Calculated properties

HSE06 predicts that HfS (I41md) (-2% biaxial strain in the (001) plane) has a volume of 16.6 Å³ per atom.

HSE06 predicts that Ra4As3PH4 (R3m) (remark: doubtful: it includes the strain energy of another functional's geometry) has an energy of mixing from RaAsH and RaPH in the R3m structure of 1.933 meV/atom.

evGW@r2SCAN predicts that ZnAgSO4F (C2/c, #15) has a calculated band gap of 6.37 eV.

PBEsol predicts that CdNi4Sc (F-43m, #216) has an electron-phonon coupling constant λ of 0.142 and an electrons' mean free path at 300 K of 10.04 nm.

HSE06 gives SnAgY2 (Fm-3m, #225) a calculated band gap of 0.00 eV.

MS1 predicts that MgCN2 (R-3m, #166) (uniaxial strain ε = -3% along [11-20]) has an energy relative to the unstrained cell of 4.817 meV/atom and a uniaxial stress, positive in tension of -4.353 GPa.

PBEsol gives Sn4CuIr (P4/mmm, #123) a lowest optical phonon at the zone centre (negative if imaginary) of 71.83 cm⁻¹, a resistivity from phonons at 300 K (in the basal plane) of 19.19 μΩ cm, a resistivity from phonons at 300 K (along c) of 13.82 μΩ cm, an electron-phonon coupling constant λ of 0.371 and an electrons' mean free path at 300 K of 10.12 nm.

PBEsol gives ordered Sr0.5Ca0.5W0.5Mo0.5O4 (I-4, #82) an elastic constant C33 of 113.5 GPa, an elastic constant C44 of 30.94 GPa, a Poisson's ratio (Hill average) of 0.307, a longitudinal speed of sound in a polycrystal of 4.705 km/s, a transverse speed of sound in a polycrystal of 2.482 km/s and an elastic Debye temperature of 346.3 K.

SevenNet-0 (machine-learned potential) gives GaAu (Pnma, #62) (remark: doubtful: it relaxed to a cell whose proportions differ from the given one's by over 8%) an energy of formation of -0.22 eV per atom.

PBEsol predicts that Al2PtNi (P4/mmm, #123) (ε = +1.6% along [001], all other strain components zero) has a lowest optical phonon at the zone centre (negative if imaginary) of 97.47 cm⁻¹.

HSE03 predicts that Na2KP (Pmmn, #59) has a mean electron mass of 0.14 electron masses.

mBEEF gives NbAlO4 (F-43m, #216) a volume of 23.2 Å³ per atom.

r2SCAN+D3(BJ) predicts that PtSn2NbS8 (P2/m, #10) has a lowest optical phonon at the zone centre (negative if imaginary) of -48.77 cm⁻¹.

rVV10 gives ordered HfTe1.5Se0.5 (Cm, #8) an energy of formation of -0.88 eV per atom.

r2SCAN-L predicts that YP2 (P6/mmm) has a volume of 18.7 Å³ per atom.

r2SCAN gives GeSi2 (I4_1/amd, #141) a volume of 20.9 Å³ per atom.

PBEsol predicts that CoIr3 (Pm-3m, #221) (with the lattice vectors of Ir3Rh) (remark: without LO-TO splitting) has a top optical phonon of 173 cm⁻¹.

HSE06 predicts that Mo5Sc (C2/m, #12) has a density of states within about 0.2 eV of the Fermi level of 0.546 states/eV per atom.

DD-RSH-CAM predicts that ordered InP0.75As0.25 (P3m1, #156) has a calculated smallest direct gap of 1.073 eV.

r2SCAN+SOC predicts that Ga7NAs6 (R3m, #160) (remark: doubtful: it includes the strain energy of another functional's geometry) has an energy of formation of -0.33 eV per atom.

Experiment gives MgCO3 (R-3c) at ambient pressure a shear modulus of 68 GPa (Voigt-Reuss-Hill average of ultrasonic constants) and a C12 of 76 GPa (Brillouin scattering). Experiment gives MgCO3 (magnesite, R-3c) at ambient pressure a Young's modulus of 169.7 GPa, a C11 of 259 GPa and a C13 of 58.8 GPa (298 K). r2SCAN gives magnesite (MgCO3) (R-3c) (at 5 GPa) a shear modulus (Hill average) of 81.82 GPa, a Young's modulus (Hill average) of 206.3 GPa, an elastic constant C11 of 314.6 GPa, an elastic constant C12 of 95.39 GPa and an elastic constant C13 of 82.40 GPa.

CAM-B3LYP predicts that ordered GaP0.5As0.25Sb0.25 (P3m1, #156) (uniaxial strain ε = +1% along [1-100]) has a volume of 23.1 Å³ per atom.

HSE06 gives BiSrBaBr (R-3m, #166) an energy of formation of -1.61 eV per atom.

r2SCAN gives B2PSb (C2/m) a calculated band gap of 0.00 eV.